When alpha-K2Hg3Sn2S8 (r2SCAN+rVV10 optimized structure) is calculated with HSE, the computed least direct gap is 2.89 eV.
We ran HSE on NaCl-type HoN (structure relaxed at the r²SCAN level) (remark: 4f levels left out) and found that its computed band gap is 0.86 eV. In the lab, HoN (Fm-3m) shows a smallest direct gap of 1.48 eV (film, optical spectroscopy).
We ran vdW-DF2 on LaFe4Sb12 (space group #204) and found that its spin moment of Fe is 0.41 μB.
When fcc Ca (space group #225) is calculated with LAK, the isotropic shear modulus is 10.0 GPa, the isotropic Young's modulus is 25.6 GPa, the isotropic Poisson's ratio is 0.275, the elastic constant C11 is 23.9 GPa, the elastic constant C12 is 16.5 GPa and the elastic constant C13 is 16.5 GPa. Experiment gives it a shear modulus of 7.4 GPa (fcc), a Young's modulus of 19.52 GPa (fcc (A1), 348 K), a Poisson's ratio of 0.31 (polycrystal, 295 K), a C11 of 27 GPa and a C12 of 18.2 GPa.